{"compound": "monoclinic Rb4CuAu3O8", "space_group": "Cm, #8", "method": "PBEsol", "remark": "doubtful: it relaxed to a cell whose proportions differ from the given one's by over 8%", "volume per atom [Å3/atom]": 21}
{"compound": "tetragonal Cs8K2Cu2O4TeS", "space_group": "I4/mmm, #139", "method": "r²SCAN", "volume per atom [Å3/atom]": 35}
{"compound": "monoclinic PbGe3O8", "space_group": "P2, #3", "method": "r²SCAN", "volume per atom [Å3/atom]": 10}
{"compound": "orthorhombic Ti2Ru", "space_group": "Cmcm, #63", "method": "PET-OMAD-S (machine-learned potential)", "volume per atom [Å3/atom]": 15}
{"compound": "monoclinic Ti4CoNiAl5", "space_group": "Pm, #6", "method": "r²SCAN", "volume per atom [Å3/atom]": 15}
{"compound": "hexagonal SrPt3Ga2", "space_group": "P6/mmm, #191", "method": "MS-PBEl", "volume per atom [Å3/atom]": 18}
{"compound": "monoclinic La2Ir2Al2Ga", "space_group": "C2/m, #12", "method": "optB88-vdW", "volume per atom [Å3/atom]": 21}
{"compound": "tetragonal Re2Al", "space_group": "I4/mmm, #139", "method": "MACE-MPA-0 (machine-learned potential)", "volume per atom [Å3/atom]": 14}
{"compound": "tetragonal V3Mo2Ru", "space_group": "P4/mmm, #123", "method": "r²SCAN", "volume per atom [Å3/atom]": 14}
{"compound": "monoclinic As2O3", "space_group": "C2, #5", "method": "HSE06+D3", "volume per atom [Å3/atom]": 18, "measured": "As2O3 (P21/c): volume 16.34 Å³/atom (298 K, diffraction)"}
{"compound": "MgAgInSe2S", "space_group": "Cm", "method": "PET-OMat-S (machine-learned potential)", "volume per atom [Å3/atom]": 27}
{"compound": "orthorhombic ordered In0.5Ga0.5Se", "space_group": "Imm2, #44", "method": "SevenNet-l3i5+D3(BJ) (machine-learned potential)", "volume per atom [Å3/atom]": 27}